Calculated properties

At the SevenNet-l3i5 (machine-learned potential) level, cubic V₄HgCdO₈ in F4̄3m, no. 216 (remark: not the ground state) shows a minimum optical phonon frequency ω_min at the Γ point (imaginary modes negative) of -42.10 cm^-1.

At the HSE06 level, AlP in P63mc (on the lattice of AlAs) shows a computed minimum direct band gap of 2.885 eV. As measured, unstrained AlP (phase not stated) has a smallest direct gap of 3.62 eV (77 K).

At the LDA level, monoclinic FeKSe₂ in C2/c, no. 15 (+0.75% biaxial strain in the (001) plane) shows a magnetic moment of 0.00 μB/atom.

According to rev-vdW-DF2, rhombohedral GeSb₂Se₂Te₂ in R3m, no. 160 has a volume of 28.5 Å^3/atom.

According to r2SCAN, orthorhombic HgCdH₃F in Amm2, no. 38 has a directionally averaged hole effective mass (harmonic mean) of 0.496 m_0.

According to PBE, Ta3NbAs3P in C2 (+0.8% biaxial strain in the (001) plane) has a volume of 17.4 Å^3/atom.

At the r2SCAN level, tetragonal calcium stannate (CaSnO₃) in P4mm, no. 99 shows a computed bandgap energy of 2.32 eV. Experimentally, CaSnO3 (orthorhombic perovskite) has a band gap of 4.4 eV.

According to SevenNet-0 (machine-learned potential), alpha-titanium in P6₃/mmc, no. 194 has a B_0 of 99 GPa. In the lab, it shows a bulk modulus of 105 GPa.

According to MACE-MPA-0 (machine-learned potential), hexagonal Ni₄FeNd in P6̄m2, no. 187 (-1.2% uniaxial strain along [0001]) has a strain energy per atom of 1.261 meV/atom and a longitudinal stress in uniaxial tension (+) or compression (−) of -2.321 GPa.

According to PBE+D3(BJ), monoclinic Ge₄S₆TeSe in Pm, no. 6 has an average distance from the Ge site to its 6 nearest neighbors of 2.495 Å.

At the PBE level, cubic lithium antimonide (Li₃Sb) in Fm3̄m, no. 225 shows a B_0 of 33 GPa.

At the PBE level, L12-ordered Pt₃Ni (-1.2% biaxial strain in the (110) plane) shows a crystallographic density D_x of 18.60 g/cm^3, a ⟨d_NN⟩ of 2.707 Å, a shortest center-to-vertex distance in the Pt coordination polyhedron of 2.707 Å and a maximum first-shell bond length around platinum of 2.774 Å.

According to PBE, trigonal AlTi₃HfN₃ in P3̄m1, no. 164 (+1% uniaxial strain along [0001]) has a volume of 12.1 Å^3/atom.

According to PBE, trigonal Sn₃CuAu₂ in P3̄m1, no. 164 has a DOS within ~0.4 eV of E_F of 0.362 states/eV per atom.

According to PBEsol, Nb4VN5 in P-6m2 (+1% biaxial strain in the (0001) plane) has a strain perpendicular to the (0001) plane of -0.350 %.

According to r²SCAN+D3(BJ), rhombohedral AlAgSSe in R3m, no. 160 (+3% biaxial strain in the (0001) plane, other dimensions held) has a minimum optical phonon frequency ω_min at the Γ point (imaginary modes negative) of 49.16 cm^-1.